Simulation summary

## cubic ZrN
vdW-DF-cx results
bulk elastic modulus: 267 GPa
experiment: bulk modulus 248 GPa

## perovskite KZnF3 in Pm-3m
revPBE+D3 results
bulk elastic modulus: 68 GPa
experiment: bulk modulus 79.97 GPa (perovskite, 295 K, adiabatic, ultrasonic pulse)

## A15 V3Ge in Pm-3n
DFT (r2SCAN) results
bulk elastic modulus: 197 GPa
experiment: bulk modulus 170 GPa (300 K)

## alunite (KAl3(SO4)2(OH)6)
LDA, Reuss's bound, as under hydrostatic pressure results
bulk elastic modulus: 73 GPa

## zircon-type LuPO4 in I41/amd
HSEsol results
bulk elastic modulus: 166 GPa
experiment: bulk modulus 169.3 GPa (Hill average of elastic constants measured by Brillouin scattering)

## cubic SrTiO3
DFT (PBE) results
bulk elastic modulus: 171 GPa
experiment: bulk modulus 174 GPa

## Cr2GeC MAX phase
optB88-vdW results
bulk elastic modulus: 182 GPa
experiment: bulk modulus 169 GPa (powder, synchrotron XRD in a diamond anvil cell to 48 GPa)

## bismuthinite (Bi2S3) in Pnma
vdW-DF2, under hydrostatic pressure results
bulk elastic modulus: 21 GPa
experiment: bulk modulus 36.6 GPa

## rock-salt EuTe
r2SCANh results
bulk elastic modulus: 36 GPa
experiment: bulk modulus 35.7 GPa (77.6 K)

## schreibersite (Fe3P)
r2SCAN+D3 results
bulk elastic modulus: 178 GPa
experiment: bulk modulus 159 GPa (tetragonal schreibersite, powder, 300 K, synchrotron X-ray diffraction in diamond anvil cell)

## rhombohedral LaAlO3
optB86b-vdW results
bulk elastic modulus: 192 GPa
experiment: bulk modulus 177 GPa (rhombohedral perovskite, XRD)

## AlSb
PBE+D3 results
bulk elastic modulus: 54 GPa
experiment: bulk modulus 56 GPa